Computed values

GGA-PBE predicts that Mo3Mn3B8 [Pmm2] has a net magnetic moment μ of 0.39 μB per atom. r2SCANh predicts that SnSiO4 [Cmmm] (-3% biaxial strain in the (001) plane) has a theoretical lowest direct bandgap of 4.365 eV. revTPSS gives rhombohedral Sc$_{3}$InGaN$_{5}$ [R3m] a hole effective mass (harmonic mean over directions) of 0.605 mₑ. In the lab, GeHfO4 (I41/a) shows a volume of 10.34 Å³/atom (diffraction). revPBE gives cubic GeHfO$_{4}$ [F$\bar{4}$3m] a cell volume per atom of 26.4 Å^3/atom. DFT-LDA predicts that monoclinic WMo$_{2}$S$_{4}$Se$_{2}$ [Cm] (uniaxial [010] strain of +1.5%, laterally clamped) has a theoretical lowest direct bandgap of 1.198 eV. GGA-PBE gives rhombohedral Li$_{4}$In$_{2}$GaAs [R$\bar{3}$m] a cell volume per atom of 18.3 Å^3/atom. GGA-PBE predicts that monoclinic W$_{2}$V$_{2}$S$_{3}$Se$_{5}$ [Pm] (in the W$_{2}$Mo$_{2}$S$_{3}$Se$_{5}$ lattice) (remark: doubtful) has a N(E) within ~0.4 eV of E$_{F}$ of 0.492 states/eV per atom. GGA-PBE gives monoclinic ordered In$_{0.25}$Ga$_{0.75}$As [Pm] a crystallographic density D$_{x}$ of 5.137 g/cm3, an average nearest-neighbor distance of 2.509 Å, an a-axis lattice constant of 6.809 Å, a length of lattice vector b of 4.129 Å, a unit-cell edge length c of 7.171 Å and a conventional unit cell angle β of 90.01 deg. PET-MAD-S 1.6 (machine-learned potential) predicts that ZnTiBr6 [R-3] has a bulk modulus B$_{0}$ of 28 GPa. GGA-PBEsol gives tetragonal Li$_{2}$CrF$_{6}$ [P4$_{2}$/mnm] a largest atomic spin magnetic moment of 1.917 Bohr magnetons. DFT-LDA gives orthorhombic TaTi$_{3}$Si$_{4}$ [Pmmm] ((100)-plane biaxial strain: -1.2%) a cell volume per atom of 14.0 Å^3/atom. GGA-PBE predicts that tetragonal Cu$_{2}$OSe [P$\bar{4}$m2] ((001)-plane biaxial strain: +1.6%) has a N(E) within ~0.2 eV of E$_{F}$ of 0.444 states/eV per atom, a Fermi-surface average of v$_{F}$ of 4.715 10⁵ m/s, a strain energy of 2.314 meV atom⁻¹ and a mean in-plane stress (negative in compression) of 1.597 GPa. GGA-PBEsol predicts that hexagonal TiNbAlC [P$\bar{6}$m2] ((0001)-plane biaxial strain: +1%) has a cell volume per atom of 14.1 Å^3/atom. WC gives cubic LaB$_{6}$ (lanthanum hexaboride) [Pm$\bar{3}$m] a N(E) within ~0.2 eV of E$_{F}$ of 0.132 states/eV per atom. DFT-LDA gives CdI2-type hafnium disulfide a min. optical phonon freq. at Γ (imag. as negative) of 153.9 1/cm. rev-vdW-DF2 gives tetragonal ZnSn$_{3}$O$_{4}$ [P4mm] (under 0.5 GPa pressure) a hole effective mass (harmonic mean over directions) of 0.936 mₑ. GGA-PBEsol gives orthorhombic YVO$_{3}$ [Imma] (ε_[010] = -2%, uniaxial) an a-axis lattice constant of 5.384 Å, a length of lattice vector b of 7.529 Å, a unit-cell edge length c of 5.394 Å, a crystallographic density D$_{x}$ of 5.707 g/cm3, an average nearest-neighbor distance of 2.016 Å and a shortest O nearest-neighbour distance of 1.965 Å. GGA-PBEsol gives monoclinic LaLuY$_{2}$O$_{6}$ [Pm] (ε_[010] = -2%, uniaxial) a strain energy of 1.404 meV atom⁻¹ and a σ$_{uniaxial}$ (tensile > 0) of -1.595 GPa. GGA-PBEsol predicts that monoclinic Mg$_{4}$Zn$_{3}$O$_{7}$ [C2/m] (ordered, space group C2/m, 43% unlike pairs) has a crystallographic density D$_{x}$ of 5.052 g/cm3, an average nearest-neighbor distance of 2.106 Å, an a-axis lattice constant of 13.06 Å, a length of lattice vector b of 3.004 Å, a unit-cell edge length c of 7.327 Å and a conventional unit cell angle β of 112.0 deg. SevenNet-l3i5 (machine-learned potential) predicts that rhombohedral Na$_{2}$HCl [R$\bar{3}$m] has a ΔE$_{f}$ of -0.96 eV atom⁻¹. PET-OMat-S+D3(BJ) (machine-learned potential) predicts that Cu2H2OS [Pm] (-0.8% uniaxial strain along [010]) (remark: doubtful: it relaxed to a cell whose proportions differ from the given one's by over 8%) has a strain energy of 0.084 meV atom⁻¹ and a σ$_{uniaxial}$ (tensile > 0) of -0.367 GPa. LDA (VWN) predicts that FePI [Pmn21] (on the lattice of FeAsI) has a theoretical band gap E$_{g}$ of 0.32 eV. GGA-PBEsol predicts that monoclinic ordered Sn$_{0.25}$Si$_{0.75}$O$_{2}$ [P2/m] (ε_[001] = +0.75%, uniaxial) has an electron effective mass m* of 0.41 mₑ. GGA-PBEsol predicts that rhombohedral MgSnN$_{2}$ (magnesium tin nitride) [R3m] (in the MgGeN$_{2}$ lattice) (remark: without LO-TO splitting) has a highest Γ-point phonon frequency of 767 1/cm.